| compound | symmetry | case | method | remark | result | expt. |
|---|---|---|---|---|---|---|
| hexagonal BaMgCO3F2 | P63/m | - | SevenNet-0 (machine-learned potential) | - | average volume per atom 13 Å3/atom | - |
| tetragonal calcium selenogallate | I422 | - | PET-OMAD-S (machine-learned potential) | - | lowest q = 0 optical phonon frequency ν_opt (minus sign if imaginary) 64.87 cm-1 | - |
| rhombohedral RbK2LuBr6 | R3 | - | PBEsol | without LO-TO splitting | highest Γ-point phonon frequency 164 cm-1 | - |
| hexagonal Li2AgAs | P63/mmc | - | HSE06 | - | average volume per atom 17 Å3/atom | - |
| SnWMoS6 | Cm | +2% uniaxial strain along [010] | rVV10 | - | lowest q = 0 optical phonon frequency ν_opt (minus sign if imaginary) 37.99 cm-1 | - |
| rhombohedral indium(I) sulfide | R-3m | - | r²SCAN | - | average volume per atom 25 Å3/atom | - |
| cubic ordered Hf0.5Zr0.5Ta2 | F-43m | - | HSE06 | - | DOS within ~0.2 eV of EF 1.922 states/eV per atom | - |
| orthorhombic SrLaAuSTe2 | Cmcm | -1.6% biaxial strain in the (001) plane | r²SCAN | without LO-TO splitting | highest Γ-point phonon frequency 225 cm-1 | - |
| rhombohedral lithium azide | R-3m | - | MS-PBEl | doubtful | hole conductivity effective mass (directional harmonic mean) 2.127 m0 | - |
| monoclinic ordered Cs1.5K0.5AuAs0.5P0.5 | Pm | - | r²SCAN+D4 | - | effective mass of electrons 0.43 m0 | - |
| RbCrF6 | R-3 | -3.6% biaxial strain in the (0001) plane | PBEsol+DMFT | - | largest lasting magnetic moment of any d shell in the paramagnetic regime 0.993 μB; largest instantaneous d-shell moment m_inst 1.660 μB | - |
| monoclinic Y2Co2RhPb | C2/m | - | PET-OMat-S (machine-learned potential) | - | formation energy -0.2 eV/atom | - |
| tetragonal Ti2VBi | P4/mmm | - | r²SCAN | - | average volume per atom 18 Å3/atom | - |
| Ag3InAl6 | P-3m1 | - | optB86b-vdW | doubtful | DOS within ~0.2 eV of EF 0.340 states/eV per atom | - |
| monoclinic Ta2Ru2PtCo3 | C2/m | - | HSE06 | - | computed band gap Eg 0.0 eV | - |
| trigonal MgTiCu2Ga2 | P-3m1 | - | r²SCAN+D3(BJ)-ATM+SOC | - | DOS within ~0.2 eV of EF 0.313 states/eV per atom | - |
| lonsdaleite (C) | P63/mmc | started as lonsdaleite | M06-HF | - | computed Eg (direct) 11.52 eV | C (Fd-3m): smallest direct gap = 7.3 eV (ultraviolet reflectance with Kramers-Kronig analysis) |
| orthorhombic PtRh3 | Pmm2 | - | r²SCAN+SOC | - | average volume per atom 14 Å3/atom | - |
| triclinic zinc metatitanate | P-1 | +2% biaxial strain in the (001) plane, other dimensions held | PBEsol | without LO-TO splitting | highest Γ-point phonon frequency 831 cm-1 | - |
| triclinic InGaAlBAs3N | P1 | - | PET-MAD-S 1.6 (machine-learned potential) | - | polycrystalline transverse sound velocity 3.171 km/s; Debye temperature ΘD from the average sound velocity 400.1 K | - |
| tetragonal TiNb2CN2 | I4/mmm | - | PBEsol | - | single-crystal elastic constant C33 499.2 GPa; single-crystal elastic constant C44 127.8 GPa; polycrystalline Poisson's ratio ν (Hill average) 0.261; vL (polycrystal) 8.431 km/s; polycrystalline transverse sound velocity 4.795 km/s; Debye temperature ΘD from the average sound velocity 727.7 K | - |
| theta-alumina | - | -1.5% uniaxial strain along [010], other dimensions held | SevenNet-0 (machine-learned potential) | - | ΔE vs. the undeformed cell 2.457 meV/atom; longitudinal stress in uniaxial tension (+) or compression (−) -5.505 GPa | - |
| Na3LiBe2S4 | Cm | - | PBEsol | - | effective mass of electrons 0.34 m0 | - |
| TiAuAl | Immm | - | rSCAN | - | average volume per atom 16 Å3/atom | - |
| cubic TiAl3N4 | Pm-3m | - | r²SCAN | - | mass density 4.428 g/cm³; mean nearest-neighbour distance 2.054 Å; lattice parameter a 4.108 Å; mean Al–neighbor distance (6 nearest neighbors) 2.054 Å; mean Ti–neighbor distance (6 nearest neighbors) 2.054 Å | - |
| cubic RbKSe | F-43m | - | HSE06+BSE | - | Eb (lowest direct exciton) 0.623 eV; energy of the first bright exciton 2.429 eV | - |
| tetragonal ordered Rb0.5K0.5NaSe | P4mm | - | PBEsol+D3(BJ)-ATM | - | lowest q = 0 optical phonon frequency ν_opt (minus sign if imaginary) 71.09 cm-1; one-third of the trace of the high-frequency dielectric tensor 4.003; mean long-wavelength refractive index 2.001; refractive index difference ne − no -0.005 | - |
| In4SiGe3O14 | P1 | - | HSE06 | - | highest phonon frequency at q = 0 for the cell used in the calculation 1129 cm-1 | - |
| AlGa3O4F4 | P-6m2 | - | LDA | - | effective mass of electrons 0.34 m0 | - |
| orthorhombic zinc metavanadate | Amm2 | +2% biaxial strain in the (001) plane, other dimensions held | HSE06 | - | computed Eg (direct) 3.406 eV | unstrained ZnV2O6 (C2/m): smallest direct gap = 2.6 eV (powder, diffuse reflectance) |
| V2S5 | P21/m | - | HSE06+D3(BJ) | - | computed band gap Eg 0.4 eV | - |
| rhombohedral Cs2PbS2O8 | R-3m | - | HSE06 | - | computed band gap Eg 5.9 eV | - |